AgCFO3Sr (P-6m2) was studied in GGA-PBEsol (remark: doubtful), where its hole mass (harmonic mean over directions) equals 1.877 m_e.
Al2CaLa (Fm-3m) was studied in HISS, where its volume equals 27 Å³ per atom.
C40 tantalum disilicide was studied in PET-MAD-S 1.6 (machine-learned potential), where its volume equals 14 Å³ per atom. In experiments on TaSi2 (P6422), the volume is 14.47 Å³/atom (diffraction).
AlSiP (P3m1) was studied in HSE06 hybrid DFT, where its theoretical band gap equals 1.7 eV.
Within r2SCAN meta-GGA, ordered In0.25Ga0.5Al0.25As (C2/m) is found to have a lattice constant a of 14.27 Å, a lattice constant b of 3.812 Å, a lattice constant c of 6.591 Å, a density of 6.034 g/cm³, a mean distance to the nearest neighbour of 2.661 Å and a β of the conventional cell of 116.9 °.
S3Te4Zn7 (Imm2) (+1.5% [001]/[100] shear strain) was studied in GGA-PBEsol, where its theoretical band gap equals 0.6 eV.
C3Nb2Ta (P-6m2) was studied in SevenNet-l3i5 (machine-learned potential), where its formation energy equals -0.1 eV per atom.
Within PET-OMat-S (machine-learned potential), Pt4Al3GaGe4 (P-43m) is found to have a transverse speed of sound in a polycrystal of 1.598 km/s and an elastic Debye temperature of 205.6 K.
Within r2SCAN meta-GGA, Al8P7As (F-43m) is found to have a volume of 21 Å³ per atom.
Within GGA-PBEsol, SC16 gallium monoarsenide (Pa-3) (biaxially strained by +2.25% in the (111) plane) (remark: doubtful: differences from other cells or methods may come from unequal k-meshes, smearings or other settings) is found to have a lowest optical phonon at the zone centre (negative if imaginary) of 59.45 cm⁻¹.
KLi3O2 (Pn-3m) was studied in r2SCAN meta-GGA, where its electron effective mass equals 0.55 electron masses.
Within AM05, HfMoPdTi (F-43m) is found to have a volume of 16 Å³ per atom.